Computed values

[HSE06 hybrid DFT] As2H3K3Na3P (R3): formation energy from the elements = -0.37 eV per atom
[optB88-vdW] Mg2Y3Au3Zn (Amm2) (remark: doubtful: it includes the strain energy of another functional's geometry): formation energy from the elements = -0.75 eV per atom
[vdW-DF2] Sc3Ni3LiZn2Al3 (Imm2): formation energy from the elements = -0.49 eV per atom
[r2SCAN+rVV10] Br2PtSe2 (C2/m), nanosheet, 1-layer slab: formation energy from the elements = -0.44 eV per atom
[SevenNet-0+D3(BJ) (machine-learned potential)] AgSe2Y (P-421m): formation energy from the elements = -1.25 eV per atom
[DFT (PBEsol)] GaPd2Y2 (P4/mbm): formation energy from the elements = -0.83 eV per atom
[r2SCAN+SOC] AuInLaPd (R3m) (remark: doubtful: it includes the strain energy of another functional's geometry): formation energy from the elements = -0.80 eV per atom
[PET-OMat-S (machine-learned potential)] AlPt2 (Pnma): formation energy from the elements = -0.87 eV per atom [expt.: AlPt2 (Pmma): formation enthalpy -264 kJ/mol, or -0.9121 eV/atom (quoted from the de Boer 1988 and Pretorius 1991 compilations)]
[AM05] Ti2Cr2CuTe8 (Imm2) (remark: doubtful: it includes the strain energy of another functional's geometry): formation energy from the elements = -0.34 eV per atom
[PET-OMat-S (machine-learned potential)] As3Ga3InP (P1): formation energy from the elements = -0.30 eV per atom
[N12] ordered Bi3Te3.5S0.5 (Cm) (remark: doubtful: it includes the strain energy of another functional's geometry): formation energy from the elements = -0.16 eV per atom
[DFT-LDA] CuIr2Nb (I4/mmm) (remark: doubtful: it includes the strain energy of another functional's geometry): formation energy from the elements = -0.37 eV per atom